formula & symmetry & system & measured & functional & remark & result \\
\hline
Hf3Zr3CN3 & Cm & Ta substituting for Hf (next to 3 N), 1 in 9 & - & r²SCAN+SOC & - & density of states within about 0.4 eV of the Fermi level 0.412 states/eV per atom \\
cubic ScAuCuGa & F-43m & (1 1 0) slab, 6.7 Å film & - & GGA-PBEsol & - & density of states within about 0.2 eV of the Fermi level 0.505 states/eV per atom \\
trigonal CsKNa2Te2 & P-3m1 & - & - & AM05 & doubtful: it includes the strain energy of another functional's geometry & formation energy -1.07 eV/atom \\
tetragonal BaCaSb & P4/nmm & (1 0 1) slab, 12.9 Å film & - & HSE12s & doubtful: it includes the strain energy of another functional's geometry & surface energy 0.44 J/m2 \\
rutile-type ruthenium oxide & - & - & - & r²SCAN & - & density of states within about 0.2 eV of the Fermi level 0.506 states/eV per atom \\
Nb3B2 & P4/mbm & S substituting for B, 1 in 12 & - & r²SCAN+D3(BJ) & - & density of states within about 0.4 eV of the Fermi level 0.283 states/eV per atom \\
rhombohedral MoPd4 & R-3m & (10-11) slab, 7.1 Å film & - & HSE03 & doubtful & density of states within about 0.2 eV of the Fermi level 1.075 states/eV per atom \\
trigonal GaAl2N2P & P3m1 & neutral phosphorus self-interstitial (P_i), 24-atom cell & - & r²SCAN & - & density of states within about 0.4 eV of the Fermi level 0.072 states/eV per atom \\
NbSe2 & P63/mmc & - & - & PBEsol+DMFT & - & largest lasting moment of a d shell in the paramagnet 0.290 μB; largest instantaneous moment of a d shell 1.716 μB \\
rhombohedral HfV3C4 & R-3m & (11-20) slab, 7.5 Å film & - & HSE & doubtful: it includes the strain energy of another functional's geometry & surface energy 3.06 J/m2 \\
orthorhombic SrCa2ZnN & Pmmm & - & - & HSE & - & density of states within about 0.4 eV of the Fermi level 0.534 states/eV per atom \\
rhombohedral In3Ga4PAs6 & R3m & neutral gallium-on-indium antisite (GaIn) (site 1 of 3), 42-atom cell, from the pure elements & - & PET-OMat-S (machine-learned potential) & - & formation energy -0.37 eV \\
monoclinic pentavanadium octasulfide (V5S8) & C2/m & - & ordered moment 1.5 μB (for V, neutron diffraction) & r²SCAN+rVV10 & - & density of states within about 0.4 eV of the Fermi level 0.423 states/eV per atom; spin polarisation near the Fermi level 69.43 %; largest spin moment on one atom 1.923 μB \\
trigonal InGa2Sb3 & P3m1 & silicon-on-antimony substitution (SiSb) (site 3 of 6), 1 in 18 & - & r²SCAN & - & lattice constant a 4.408 Å; lattice constant c 21.67 Å; mean distance from the doped site to its 4 nearest neighbours 2.454 Å; change in volume per atom -1.999 % \\
tetragonal MgHf2Ir3 & P4/mmm & (1 0 1) slab, 15.0 Å film & - & GGA-PBEsol & - & work function 3.78 eV \\
2H-tantalum(IV) selenide & P63/mmc & nitrogen-on-selenium substitution (NSe), 1 in 16 & - & DFT-LDA & doubtful: the cells may differ in a second way, such as a distortion that only some of them made, so their differences needn't come from the stated change & density of states within about 0.4 eV of the Fermi level 0.635 states/eV per atom \\
monoclinic InGa5PAs5 & Pm & cadmium-on-gallium substitution (CdGa) (site 4 of 5), 1 in 10 & - & PET-OMat-S+D3(BJ) (machine-learned potential) & - & substitution energy 0.98 eV \\
rhombohedral Sc4Sb3AsO12 & R3m & - & - & MACE-MPA-0+D3(BJ) (machine-learned potential) & - & bulk modulus 85 GPa \\
tetragonal TiAu2 & I4/mmm & - & - & vdW-DF2 & - & density of states within about 0.4 eV of the Fermi level 0.696 states/eV per atom; spin polarisation near the Fermi level 26.44 %; largest spin moment on one atom 0.323 μB \\
orthorhombic CaNi3Cu2 & Cmmm & - & - & DFT-LDA & - & density of states within about 0.4 eV of the Fermi level 1.011 states/eV per atom \\
tetragonal Sr2MgIn2 & P4/mbm & (1 0 0) slab, 7.9 Å film & - & r²SCAN & - & surface energy 0.64 J/m2 \\
monoclinic Hf3Ta3W2C8 & P2/m & - & - & HSE & - & volume 11.2 Å³/atom \\
monoclinic ZrSn2TeSSe4 & Cm & - & - & r²SCAN+D3(BJ) & - & density 5.508 g/cm³; mean distance to the nearest neighbour 2.654 Å; lattice constant a 14.46 Å; lattice constant b 3.765 Å; lattice constant c 9.227 Å; β of the conventional cell 105.2 ° \\
monoclinic Fe3Co & C2/m & nickel-on-iron substitution (NiFe) (site 2 of 3), 1 in 24 & - & SevenNet-l3i5 (machine-learned potential) & doubtful: it relaxed to a cell whose proportions differ from the given one's by over 8% & substitution energy 0.11 eV \\